Simulation summary

| compound | space group | theory | shear elastic modulus [GPa] | E [GPa] | experiment |
|---|---|---|---|---|---|
| Mg2NiNb2O8 | C2/c | r2SCAN+U | 72 | 187 | - |
| Na2Mg5In3 | I4/mmm | r2SCAN+rVV10 | 16 | 40 | - |
| Ba2O | P4/nmm | r²SCAN | 7 | 19 | - |
| tellurantimony (Sb2Te3) | - | r2SCAN+rVV10 | 20 | 50 | shear modulus = 18 GPa (polycrystal, 300 K, resonant ultrasound), Young's modulus = 45 GPa (polycrystal, 300 K, resonant ultrasound) |
| LaAsTe | Pnma | r²SCAN | 37 | 92 | - |
| CuZn2InS4 | Pmn2_1 | r²SCAN | 31 | 82 | - |
| MgZn2Sb2 | P-3m1 | r²SCAN | 18 | 48 | - |
| MoN2 | P-6m2 | r²SCAN | 218 | 541 | - |
| α-KNO3 | Pnma | r²SCAN | 9 | 24 | shear modulus = 7.17 GPa, Young's modulus = 18.9 GPa |
| monoclinic YO(OH) | - | r²SCAN | 60 | 154 | - |
| ZrAgZn | P6_3/mmc | r²SCAN | 43 | 114 | - |
| GaSi2As | I-42d | r2SCAN+rVV10 | 56 | 135 | - |
| PbFCl-type SrBrF | - | r²SCAN | 23 | 58 | - |
| Ta2Ga5 | P4/mbm | r²SCAN | 88 | 214 | - |
| ErFe6Ge6 | P6/mmm | r²SCAN | 84 | 207 | - |
| Mg7Si8O22(O2) | C2/m | r²SCAN | 49 | 125 | - |
| Ti2VIn | Cmcm | r²SCAN | 58 | 146 | - |
| CsLi2BS3 | Pnma | r2SCAN+rVV10 | 13 | 33 | - |
| HoMoN2 | Pnma | r²SCAN | 155 | 383 | - |
| CaHg3 | P6_3/mmc | r2SCAN+rVV10 | 13 | 37 | - |
| Ni4Zn3Ge | I4/mmm | r²SCAN | 44 | 121 | - |
| La2Pd6Sb | C2/m | r²SCAN | 28 | 78 | - |
| Bi2MgO5 | Pbca | r²SCAN | 47 | 123 | - |
| TaIr5 | Cmmm | r2SCAN+rVV10 | 220 | 548 | - |